First-principles data

PBEsol gives NbAlCoNi (space group Pmmm) an E_form of -0.33 eV per atom.
PBE gives CuZn2O3 (space group I-4m2) (remark: doubtful: it includes the strain energy of another functional's geometry) an E_form of -1.02 eV per atom.
PBE gives a sheet of HfZrNbSe6 (-0.75% biaxial strain in its plane) an electron work function of 5.12 eV.
PBEsol predicts that Pt6AgZn (space group P4/mmm) (uniaxial strain ∥ [100]: +1%, transverse dimensions constant) has an avg. NN distance rNN of 2.736 Å, a shortest Pt–X distance (X in the first shell) of 2.720 Å and a longest Pt–neighbour distance in the first coordination sphere of 2.818 Å.
PBE predicts that Mg2ZnO3 (space group P-6m2) (uniaxial [1-100] strain of +1.2%) has a mean lateral strain ε_lat of -0.450 %.
As measured, SiO2 (P3221) has a volume of 12.58 Å³/atom (diffraction). Vashishta (force field) predicts that α-quartz SiO2 (space group P3221) has an average volume per atom of 12.6 Å³ per atom.
PBE+D3(BJ) gives ZrTe2 (space group P63/mmc) an average volume per atom of 29.5 Å³ per atom.
PBE predicts that InGa3N4 (space group Cm) (+0.5% biaxial strain in the (100) plane) has an average volume per atom of 12.9 Å³ per atom.
PBE predicts that TlAl2CSb (space group P4mm) has a density of states N(E) averaged over approximately EF ± 0.2 eV of 0.418 states/eV per atom.
PBEsol predicts that Al3As2Sb (space group P3m1) has a lowest zone-center optical phonon frequency (negative if imaginary) of 50.33 cm⁻¹.
MACE-MPA-0 (machine-learned potential) predicts that Mo3WSi8 (space group Immm) has a GH of 181.6 GPa and an E_Hill of 442.6 GPa.
As measured, unstrained SnO2 (rutile, P42/mnm) has a density of 6.85 g/cm³. PBEsol gives anatase-type SnO2 (space group I41/amd) (-1% uniaxial strain along [110]) an a of 4.005 Å, a unit-cell parameter c of 10.29 Å, a ρ of 6.063 g/cm^3, an avg. NN distance rNN of 2.061 Å, a shortest Sn–X distance (X in the first shell) of 2.061 Å and a longest Sn–neighbour distance in the first coordination sphere of 2.085 Å.
LDA predicts that HfRu2IrO8 (space group C2/m) has an E_form of -1.97 eV per atom.
PET-MAD-S 1.6 (machine-learned potential) gives Pt3PdGe2Si2 (space group Pm) (remark: without LO-TO splitting) a top zone-centre optical mode of 355 cm⁻¹.
MACE-MPA-0 (machine-learned potential) predicts that W3HfSe6Te2 (space group Pmm2) (remark: doubtful: it includes the strain energy of another functional's geometry) has an E_form of -0.55 eV per atom.
When YPt3 (Pm-3m) is measured, the volume is 16.84 Å³/atom (diffraction). PBE gives AuCu3-type YPt3 an average volume per atom of 17.5 Å³ per atom.
optB86b-vdW predicts that Th2Au (space group I4/mcm) has a density of states N(E) averaged over approximately EF ± 0.2 eV of 1.276 states/eV per atom.
r2SCAN predicts that Pb2Zr2N3F3 (space group Pmmm) (remark: doubtful: it includes the strain energy of another functional's geometry) has an E_form of -1.71 eV per atom.
In experiments on VO2 (P42/mnm), the volume is 9.77 Å³/atom (diffraction). MACE-MPA-0 (machine-learned potential) gives rutile vanadium dioxide (remark: doubtful: it relaxed to a cell whose proportions differ from the given one's by over 8%) an average volume per atom of 10.3 Å³ per atom.
PBEsol gives spinel MnIn2O4 a largest on-site spin moment of 3.921 μB.
optB88-vdW gives Fe2MnPtNi4 (space group Pmm2) (remark: not the ground state; doubtful: it includes the strain energy of another functional's geometry) an E_form of -0.06 eV per atom.
LDA predicts that In4Sb3P (space group P-43m) (+0.75% uniaxial strain along [110]) has a ρ of 5.684 g/cm^3, an avg. NN distance rNN of 2.657 Å, a shortest Sb–X distance (X in the first shell) of 2.776 Å, a longest Sb–neighbour distance in the first coordination sphere of 2.782 Å and a mean lateral strain ε_lat of -0.229 %.
PET-MAD-S 1.6 (machine-learned potential) predicts that TaRu3 (space group Pm-3m) has a compression modulus of 237 GPa.
r2SCAN predicts that Mo3NbS8 (space group P-6m2) (remark: doubtful) has a density of states N(E) averaged over approximately EF ± 0.4 eV of 0.180 states/eV per atom.